Formula & Space group & Method & Atomic volume [Å³/atom] & experiment \\
\hline
PdBi2 & I4/mmm & DFT (r2SCAN) & 25.2 & volume = 24.46 Å³/atom (diffraction) \\